Calculated properties

formula & symmetry & functional & atomic volume [Å³ per atom] & experiment \\
\hline
Cs$_{4}$Sn$_{3}$Br$_{12}$ & R$\bar{3}$m & r²SCAN+rVV10 & 36.5 & - \\
Cs$_{2}$NaIrF$_{6}$ & R$\bar{3}$m & r²SCAN+rVV10 & 17.0 & - \\
PbSiO3 & P21/c & GGA-PBE & 17.0 & PbSiO3 (P2/c): volume = 14.93 Å³/atom (diffraction) \\
K$_{2}$NiRuH$_{6}$ & Fm$\bar{3}$m & r²SCAN+rVV10 & 10.0 & - \\
Lu$_{2}$O$_{2}$Se & P$\bar{3}$m1 & r²SCAN+rVV10 & 16.2 & - \\
IrAsS & Pca2$_{1}$ & r2SCAN meta-GGA & 16.4 & - \\
Ti$_{2}$Ta$_{6}$O$_{11}$ & P$\bar{3}$m1 & GGA-PBE & 12.5 & - \\
Sr$_{3}$Tb$_{2}$Si$_{3}$O$_{12}$ & Pnma & r2SCAN meta-GGA & 14.0 & - \\
rhombohedral CuScO$_{2}$ & - & GGA-PBE & 13.0 & volume = 12.75 Å³/atom (diffraction) \\
Th(PO4)I & P21/c & r²SCAN+rVV10 & 19.4 & - \\
BiMnSe$_{2}$Br & R3m & r²SCAN+rVV10 & 26.7 & - \\
Ir3Ga2S2 & R-3m & r2SCAN meta-GGA & 16.1 & - \\
ZnSn$_{2}$Cl$_{6}$ & R3 & rev-vdW-DF2 & 26.4 & - \\
BeF$_{2}$ & I$\bar{4}$2d & HSE06 hybrid DFT & 13.4 & BeF2 (P6222): volume = 12.43 Å³/atom (diffraction) \\
AgPO$_{3}$ & I$\bar{4}$m2 & GGA-PBE & 28.8 & AgPO3 (P21/c): volume = 13.11 Å³/atom (diffraction) \\
Sc$_{3}$MgNi$_{2}$B$_{4}$ & Pmmm & GGA-PBE & 12.2 & - \\